With PET-OMat-S (machine-learned potential), we obtain for Ti<sub>4</sub>CN<sub>3</sub> (space group Pmmm, No. 47) (under 3 GPa) a volume of 9.6 Å³/atom.
Calculations on SnSi6C7 (space group R3m) (-1.2% uniaxial strain along [0001]) with DFT (PBEsol) yield a mean transverse strain of 0.142 %.
Calculations on Ga<sub>2</sub>AsBi (space group P3m1, No. 156) (uniaxial [1-100] strain of -2%) with SevenNet-0 (machine-learned potential) yield an energy relative to the unstrained cell of 1.234 meV/atom and a uniaxial stress, positive in tension of -0.683 GPa.
With revPBE, we obtain for InGa2AlAs4 (space group Cm) (remark: doubtful: it includes the strain energy of another functional's geometry) a formation energy of -0.33 eV/atom.
Calculations on pyrite-type CdSe<sub>2</sub> with HSE06@PBE yield a calculated band gap of 1.40 eV.
With GW (G0W0 from PBE), we obtain for CaMg<sub>2</sub>Sb<sub>2</sub> (space group P-3m1, No. 164) a calculated smallest direct gap of 2.021 eV.
With DFT (r2SCAN), we obtain for La<sub>2</sub>Lu<sub>2</sub>N<sub>3</sub>F<sub>3</sub> (space group Pm, No. 6) an electron effective mass of 0.78 m_e.
With SCAN, we obtain for SnCSi<sub>2</sub>O<sub>8</sub> (space group C2, No. 5) (-0.75% isotropic strain within the (001) plane) (remark: doubtful) a hole mass (harmonic mean over directions) of 3.572 m_e.
With PET-MAD-S 1.6+D3(BJ) (machine-learned potential), we obtain for Ba<sub>2</sub>SnPbO<sub>6</sub> (space group Fm-3m, No. 225) (+2% isotropic strain within the (001) plane) a volume of 15.3 Å³/atom.
With DFT (PBE), we obtain for zirconia (ZrO<sub>2</sub>) (space group Pnma, No. 62) a lowest optical phonon at the zone centre (negative if imaginary) of 21.13 cm⁻¹, a mean electronic relative permittivity of 3.219 and a long-wavelength refractive index (mean over directions) of 1.794. Measurements on ZrO2 (phase not stated) find an electronic permittivity of 4.8 (from refractive index squared) and a refractive index of 2.2 (at 633 nm).
With DFT (r2SCAN), we obtain for Ca<sub>2</sub>AsCl (space group P3m1, No. 156) (remark: doubtful: it includes the strain energy of another functional's geometry) a formation energy of -1.89 eV/atom.
With r2SCAN+D3(BJ), we obtain for ordered HfS<sub>0.5</sub>Se<sub>0.75</sub>Te<sub>0.75</sub> (space group P3m1, No. 156) a volume of 26.3 Å³/atom.
Calculations on ordered In<sub>0.8</sub>Ga<sub>0.2</sub>N (space group R-3m, No. 166) with PET-MAD-S 1.6 (machine-learned potential) (remark: without LO-TO splitting) yield a highest zone-center phonon of 579 cm-1.
With PBE+D3(BJ), we obtain for V2Pt3SSe9 (space group P3m1) (+1.5% shear strain between [0001] and [1-100]) a density of states within about 0.4 eV of the Fermi level of 0.476 states/eV per atom, a spin polarisation near the Fermi level of 63.73 %, a largest spin moment on one atom of 1.454 μB, an energy relative to the unstrained cell of 0.360 meV/atom and a shear stress of 0.382 GPa.
With PET-OMat-S (machine-learned potential), we obtain for ordered Sn<sub>1.5</sub>Ge<sub>1.5</sub>N<sub>4</sub> (space group R3, No. 146) a lowest optical phonon at the zone centre (negative if imaginary) of 90.89 cm⁻¹.
With DFT (PBEsol), we obtain for titanium dioxide (TiO<sub>2</sub>) (space group P3<sub>2</sub>21, No. 154) (lattice fixed to that of SnO<sub>2</sub>) a mean distance to the nearest neighbour of 1.803 Å and a mean distance from the Ti site to its 4 nearest neighbours of 1.810 Å.
Calculations on ZrSi<sub>2</sub>O<sub>6</sub> (space group C2, No. 5) with GW (G0W0 from PBE) yield a calculated band gap of 7.40 eV.
Calculations on ordered Cd<sub>0.5</sub>Zn<sub>0.5</sub>S<sub>0.5</sub>Se<sub>0.5</sub> (space group R3m, No. 160) (lattice fixed to that of HgZnSSe) with DFT (PBE) yield a calculated smallest direct gap of 0.990 eV. Experimentally, Cd0.5Zn0.5S0.5Se0.5 (wurtzite, P63mc) has a band gap of 2.43 eV (film, 300 K, optical transmission).
Calculations on Cs<sub>2</sub>KCrF<sub>7</sub> (space group P4/mbm, No. 127) with PBE+U yield a volume of 20.4 Å³/atom.
With PET-MAD-S 1.6+D3(BJ) (machine-learned potential), we obtain for Ga<sub>2</sub>AlN<sub>3</sub> (space group P3m1, No. 156) a bulk modulus of 198 GPa.
With BLYP+D3(BJ), we obtain for ferroelectric sodium nitrite (remark: without LO-TO splitting) a highest zone-center phonon of 1264 cm-1. Measurements on it find a highest zone-centre phonon of 1327 cm⁻¹ (powder, Raman).
With r2SCAN+D3(BJ), we obtain for zirconium diselenide (ZrSe<sub>2</sub>) (space group Fm-3m, No. 225) a density of 5.886 g/cm³, a mean distance to the nearest neighbour of 2.837 Å, a lattice constant a of 6.551 Å and a shortest distance from Zr to another atom of 2.837 Å. As measured, ZrSe2 (P-3m1) has a density of 5.47 g/cm³.
With WC, we obtain for Mg<sub>4</sub>PCl<sub>5</sub> (space group P-62m, No. 189) a hole mass (harmonic mean over directions) of 3.118 m_e.
With PBE+D3(BJ), we obtain for ScBi<sub>2</sub>SbTe<sub>6</sub> (space group R3m, No. 160) (remark: doubtful) an electron effective mass of 0.35 m_e.